First-principles data

In the lab, Ga0.5Al1.5O3 (alloy, R-3c) shows a band gap of 7.88 eV (film, XPS energy-loss onset). With HSE06@PBE, we obtain for ordered Ga0.5Al1.5O3 (R3) (+3% shear strain between [11-20] and [1-100]) a theoretical minimum direct energy gap of 6.651 eV.
Calculations on ordered Mg0.75Zn0.25F2 (Cmmm) with HSE06@PBE yield a theoretical minimum direct energy gap of 8.423 eV.
With rSCAN, we obtain for CdZnF4 (Cmmm) (-3% uniaxial strain along [100]) a theoretical minimum direct energy gap of 3.784 eV.
Calculations on CaGa4O7 (C2/c) (-3% uniaxial strain along [001]) with DFT (PBE) yield a theoretical minimum direct energy gap of 2.401 eV.
With DFT (PBE), we obtain for LiInO2 (P4/nmm) (-0.75% biaxial strain in the (001) plane) a theoretical minimum direct energy gap of 1.237 eV.
With HSE06@PBE, we obtain for ordered Hf0.5Zr0.5O2 (I-4m2) a theoretical minimum direct energy gap of 6.209 eV.
Calculations on an ultrathin sheet of Sn3S4Se2 (+1.5% uniaxial strain in its plane, at right angles to a shortest lattice vector, other dimensions held) with DFT (PBEsol) yield a theoretical minimum direct energy gap of 0.986 eV.
With HSE03, we obtain for gallium aluminum antimonide (GaAl2Sb3) (P3m1) (+0.8% biaxial strain in the (10-10) plane) a theoretical minimum direct energy gap of 1.028 eV.
Calculations on 1T-HfS2 (-0.5% biaxial strain in the (0001) plane) with DFT-LDA yield a theoretical minimum direct energy gap of 1.537 eV.
With PBE0, we obtain for AuI (P42/ncm) (+4.5% biaxial strain in the (001) plane) a theoretical minimum direct energy gap of 3.382 eV.
With DFT (PBEsol), we obtain for scandium aluminum oxide (ScAlO3) (Cm) (+0.75% biaxial strain in the (100) plane) a theoretical minimum direct energy gap of 4.248 eV.
When unstrained Si3N4 (P31c) is measured, the optical gap is 5.6 eV (powder, diffuse reflectance edge). With RPBE, we obtain for α-Si3N4 (+1.6% biaxial strain in the (10-10) plane) a theoretical minimum direct energy gap of 4.760 eV.